First-principles data

## Mg5Ag4Zn in P4/mmm
r2SCAN results
lattice constant a: 3.336 Å
lattice constant c: 16.09 Å

## BiLuO3 in Cc, #9, bismuth-site antimony (Sb_Bi) (3-fold site), 1 in 8
HSE06 results
calculated widest gap near the Fermi level: 3.890 eV
calculated gap between filled and empty levels: 3.890 eV

## 4H-silver iodide
r2SCAN+D3(BJ) results
calculated band gap: 1.95 eV
lab value: AgI (phase not stated): band gap 2.8 eV (direct)

## MnSrSb2(100) surface in P4/nmm, #129, 6.5 Å film
HSE06 results
remark: not the ground state
density of states within about 0.2 eV of the Fermi level: 0.419 states/eV per atom
spin polarisation near the Fermi level: 56.01 %
largest spin moment on one atom: 3.755 μB

## tetragonal YOCl in P4/nmm, neutral Cl vacancy, 24-atom cell
r2SCAN results
mean outward shift of the defect site's first shell of neighbours: -0.032 Å
largest shift of a host atom: 0.156 Å

## VNbNa2S4 in P-6m2, #187, neutral sulfur vacancy (Vac_S) (3-fold site), 32-atom cell
AM05 results
remark: doubtful: the moment doesn't fit the electron count, so bands are partly filled on this k-mesh
net spin moment of the cell: 2.132 μB
largest spin moment on one atom: 1.123 μB

## Ga3AlTe10 in P1, #1
HSE06+D3 results
mean distance from Ga to its 4 nearest neighbours: 2.653 Å

## Sc2SbBi in Pbcm
r2SCAN+SOC results
density of states within about 0.4 eV of the Fermi level: 0.260 states/eV per atom

## Cs3BP2 in C2/c, (110) surface, 19.8 Å film
PBEsol results
surface energy: 0.19 J/m2

## Ru4GeSi3 in P4/mmm, As substituting for Ge, 1 in 4
HSE06 results
substitution energy: 0.84 eV

## cesium hexachloroselenate (Cs2SeCl6) in Fm-3m, #225
HSE12s results
calculated smallest direct gap: 3.659 eV

## Ag3CuLi4Sr4O8 in Pm, #6
r2SCAN results
mean electron mass: 0.89 m_e

## YNiSn in P-62m, (10-10) surface, 18.7 Å film
HSE06 results
remark: doubtful: it includes the strain energy of another functional's geometry
surface energy: 1.48 J/m2

## SnSi2Ge3 in Cmc21, (010) surface, 10.5 Å film, hydrogen-capped
HSE06 results
remark: doubtful: it includes the strain energy of another functional's geometry
surface energy relative to the bulk and H2 molecules: 0.157 J/m²

## silicon monoselenide (SiSe) in Cmc21, #36, two-dimensional structure, 3 layers
rVV10 results
cleavage energy: 0.37 J/m2

## WMo2Se2Te4 in P-6m2
rVV10 results
calculated widest gap near the Fermi level: 0.542 eV
calculated gap between filled and empty levels: 0.542 eV

## La2MgP2 in P4/mbm, #127
PBEsol results
remark: without LO-TO splitting
top optical phonon: 305 cm-1

## Co2Ni in I41/amd, (001) surface, 15.5 Å film
BEEF-vdW results
density of states within about 0.2 eV of the Fermi level: 1.066 states/eV per atom
largest spin moment on one atom: 1.866 μB

## Ti3NbGe8 in C222, Hf substituting for Nb, 1 in 4
SevenNet-0 (machine-learned potential) results
substitution energy: -0.18 eV

## Cr3WNb4N4 in P4mm, #99
PBEsol results
density of states within about 0.4 eV of the Fermi level: 0.368 states/eV per atom

## AgTeCl2F4 in I4/mmm
PBEsol results
volume: 22.8 Å³/atom

## Y4SiPTe2 in P2/m, #10, silicon-site arsenic (As_Si), 1 in 4
PBEsol results
substitution energy: -1.62 eV

## MgScCrS4 in Imma, Zr substituting for Sc, 1 in 4
HSE06 results
remark: doubtful: the run may have ended in a false, metastable or unconverged electronic or spin state
substitution energy: 1.48 eV

## MgAgBi, (110) film, about 12 Å thick, with Hg for the outermost Ag
optB88-vdW results
calculated band gap: 0.00 eV

## SnHgS(11-20) surface in P3m1, #156, 5.9 Å film
PBEsol results
calculated band gap: 0.80 eV

## Ta2VO6 in P42/mnm, Mg substituting for Ta, 1 in 8
Hartree-Fock results
remark: not the ground state
net spin moment of the cell: 9 μB
largest spin moment on one atom: 2.401 μB

## post-perovskite magnesium metagermanate in Cmcm, #63
DD-RSH-CAM results
calculated widest gap near the Fermi level: 6.256 eV
calculated gap between filled and empty levels: 6.256 eV
lab value: MgGeO3 (Pbca): optical gap 5.68 eV (polycrystal, 295 K, diffuse reflectance)

## RuSn in Pm-3m, (110) surface, 18.1 Å film
vdW-DF3-opt1 results
remark: doubtful: it includes the strain energy of another functional's geometry
surface energy: 1.21 J/m2

## TiZr2Se6 in C2/m, #12
HSE06+D3 results
lattice constant a: 14.07 Å
lattice constant b: 3.700 Å
lattice constant c: 8.963 Å
density: 5.251 g/cm³
mean distance to the nearest neighbour: 2.608 Å
β of the conventional cell: 107.4 °

## pyrite-type palladium pernitride in Pa-3, #205, palladium-site zirconium (Zr_Pd), 1 in 16
HSE06 results
calculated gap between filled and empty levels: 0.000 eV

## BiSc2SbTe6 in P1, #1, scandium-site titanium (Ti_Sc) (site 2 of 2), 1 in 6
SevenNet-0+D3(BJ) (machine-learned potential) results
substitution energy: 1.39 eV

## post-perovskite magnesium metasilicate, magnesium-site rhenium (Re_Mg), 25% Re
optB88-vdW results
net spin moment of the cell: 0.999 μB
largest spin moment on one atom: 0.786 μB